Computed values

Task: estimate the r2SCAN result for Ag2CrS2F (P-3m1) (collinear uudd ordering).
Answer: magnetization M 0.00 μB per atom

Task: estimate the HSE06 result for NpAsS (P4/nmm) (remark: doubtful: the k-mesh, or the interpolation on it, may be too coarse).
Answer: magnetization M 1.25 μB per atom

Q: What does PBEsol+SOC give for Co3NiAl4 (P3m1)?
A: The magnetization M is 0.48 μB per atom.

Q: What does LDA give for RuMn2Al3 (P4/mmm)?
A: The magnetization M is 0.68 μB per atom.

Q: What does PBEsol give for Ru2FeAl (Fm-3m) ((110)-plane biaxial strain: +1.6%) (remark: not the ground state)?
A: The magnetization M is 0.76 μB per atom.

Task: estimate the PBEsol result for IrAg2Ni (I4/mmm).
Answer: magnetization M 0.24 μB per atom

Q: What does PBEsol give for Hf2ReMn3 (R-3m)?
A: The magnetization M is 0.48 μB per atom.

Q: What does r2SCAN give for U3Si2C2 (I4/mmm)?
A: The magnetization M is 0.76 μB per atom.

Task: estimate the PBEsol+SOC result for USbTe (I4/mmm).
Answer: magnetization M 0.66 μB per atom
Measurements on USbTe (P4/nmm) find a saturation moment per atom of 0.64 μB (5 K, spontaneous moment from easy-axis magnetisation).

Q: What does WC give for CrGaB2O6 (R-3)?
A: The magnetization M is 0.30 μB per atom.

Task: estimate the PBEsol result for CoSnF6 (I4/m) (alternating spin-up and spin-down (001) planes).
Answer: magnetization M 0.00 μB per atom

Task: estimate the r2SCAN result for Co4CuAg (P4/mmm).
Answer: magnetization M 1.20 μB per atom

Q: What does OFR2 give for FeNi4Cu2 (C2/m)?
A: The magnetization M is 0.69 μB per atom.

Q: What does r2SCAN+SOC give for V2CrFe (Fm-3m) (fixed V2MoFe cell) (remark: doubtful: the run may have ended in a false, metastable or unconverged electronic or spin state)?
A: The magnetization M is 0.00 μB per atom.

Q: What does rVV10+SOC give for TiV3Te8 (R-3m) (spins parallel)?
A: The magnetization M is 0.33 μB per atom.

Q: What does v2-sregTM give for Y2CoNi (P4/mmm)?
A: The magnetization M is 0.19 μB per atom.

Task: estimate the r2SCAN+rVV10 result for V2SSe3 (Pmn21).
Answer: magnetization M 0.36 μB per atom

Q: What does PBEsol give for MnRh2In4 (P4/mmm)?
A: The magnetization M is 0.00 μB per atom.

Q: What does r2SCAN give for MnNi5Ga6 (Immm) ((001)-plane biaxial strain: -1%) (remark: not the ground state; doubtful: it relaxed to a cell whose proportions differ from the given one's by over 8%)?
A: The magnetization M is 0.30 μB per atom.

Task: estimate the WC result for HoSe (I4/mmm) (+2% uniaxial strain along [100]).
Answer: magnetization M 0.00 μB per atom

Q: What does vdW-DF-cx give for W2MnPtNi2 (P4mm) (remark: not the ground state)?
A: The magnetization M is 0.47 μB per atom.

Q: What does r2SCAN give for CrGaBr2F (P4/mmm) (spins alternating (100) planes)?
A: The magnetization M is 0.00 μB per atom.

Task: estimate the r2SCAN result for RbFeO6I (P312) (at 20 GPa).
Answer: magnetization M 0.22 μB per atom

Task: estimate the HSE12s result for MnNiTe2O8 (P-3m1) (on the lattice of MnNiSe2O8).
Answer: magnetization M 0.58 μB per atom

Q: What does PBEsol+SOC give for MoPt3 (Pm-3m) ((001) biaxial strain, ε_∥ = +1.5%, ε_⊥ = 0)?
A: The magnetization M is 0.43 μB per atom.

Task: estimate the mBEEF result for K3NiO2 (P42/mnm).
Answer: magnetization M 0.17 μB per atom

Task: estimate the PBEsol result for CuNiO2 (C2/c).
Answer: magnetization M 0.23 μB per atom

Q: What does PBEsol+SOC give for Co4Fe3Pd (P-6m2)?
A: The magnetization M is 1.79 μB per atom.

Q: What does PBEsol give for FePtPd2 (P3m1) (fixed FeCoPd2 cell)?
A: The magnetization M is 0.86 μB per atom.

Q: What does PBEsol give for FeIr4In3 (P4/mmm)?
A: The magnetization M is 0.51 μB per atom.

Task: estimate the HSE06 result for alpha-BiFeO3 ((11-20)-plane biaxial strain: -2%).
Answer: magnetization M 0.00 μB per atom
When BiFeO3 (perovskite) is measured, the saturation moment per atom is 0.01 μB (in a saturating field, 5 K, weak ferromagnetism of canted antiferromagnet, epitaxial film, SQUID magnetometry).

Q: What does vdW-DF-cx give for Na2MnSnSe4 (I-4)?
A: The magnetization M is 0.00 μB per atom.